DFT-HSE06 gives trigonal PbCsAs (P3m1) a theoretical least direct gap of 0.92 eV.

DFT-r2SCAN gives orthorhombic Hg2Pb3S5 (Cmcm) a theoretical least direct gap of 1.28 eV.

r2SCAN+U predicts that tetragonal MoMg2O5 (I41/amd) (treated as non-magnetic) has a theoretical least direct gap of 2.36 eV.

DFT-HSE06 predicts that Mg2PCl (R-3m) has a theoretical least direct gap of 1.97 eV.

DFT-HSE06 predicts that Ba2SnOS3 (Ama2) has a theoretical least direct gap of 3.87 eV.

DFT-HSE06 gives orthorhombic AgCsCl2 (Cmcm) a theoretical least direct gap of 4.18 eV.

PBE0 predicts that hexagonal Li2O2 (P-6m2) has a theoretical least direct gap of 5.50 eV and a density of 2.32 g/cm³. Experiment gives Li2O2 (P63/mmc) an optical gap of 3.0 eV (powder, 295 K, UV/Vis diffuse reflectance) and a density of 2.31 g/cm³.

DFT-HSE06 predicts that monoclinic Zr2NiS4 (Cm) has a theoretical least direct gap of 0.72 eV.

DFT-r2SCAN gives orthorhombic FeMnSe2 (Pccm) a theoretical least direct gap of 0.70 eV.

DFT-HSE06 predicts that rhombohedral Mg3YAs3 (R3m) has a theoretical least direct gap of 1.98 eV.

r2SCAN+D3 predicts that monoclinic SiH4 (C2/c) has a theoretical least direct gap of 6.95 eV.

r2SCAN+rVV10 gives trigonal NbTeCl (P31m) a theoretical least direct gap of 0.26 eV.

DFT-HSE06 gives rhombohedral ThP2O7 (R-3m) a theoretical least direct gap of 7.05 eV.

DFT-r2SCAN predicts that Rb2GdGaSi4O12 (C2/c) has a theoretical least direct gap of 4.81 eV.

PBE0 gives monoclinic LiBC2O6 (C2) a theoretical least direct gap of 8.90 eV, a density of 2.09 g/cm³ and an energy above competing phases of 9 meV/atom.

DFT-HSE06 predicts that triclinic Li14Si3O13 (P-1) has a theoretical least direct gap of 6.74 eV.

DFT-r2SCAN gives NaLi2GdBi2 (P-3m1) a theoretical least direct gap of 0.42 eV.

DFT-PBE gives chalcopyrite GaAgSe2 a theoretical least direct gap of 0.22 eV. As measured, it has a band gap of 1.83 eV.

DFT-HSE06 predicts that monoclinic TlBSe3 (Cc) has a theoretical least direct gap of 2.13 eV.

HSEsol gives rhombohedral Sr3SbBr3 (R-3c) a theoretical least direct gap of 0.85 eV, a theoretical band gap with spin-orbit coupling of 0.83 eV, a density of 4.43 g/cm³ and an energy above competing phases of 71 meV/atom.

DFT-r2SCAN gives rhombohedral Ru2NaRbO6 (R3) a theoretical least direct gap of 1.09 eV.

DFT-HSE06 predicts that cotunnite-type TiO2 has a theoretical least direct gap of 3.41 eV. In the lab, TiO2 (anatase, I41/amd) shows a smallest direct gap of 3.98 eV (experiment quoted from earlier work).

DFT-PBE gives orthorhombic BiK3O4 (Pmn21) a theoretical least direct gap of 1.86 eV.

DFT-HSE06 gives monoclinic ClO2BF4 (Cc) a theoretical least direct gap of 4.06 eV.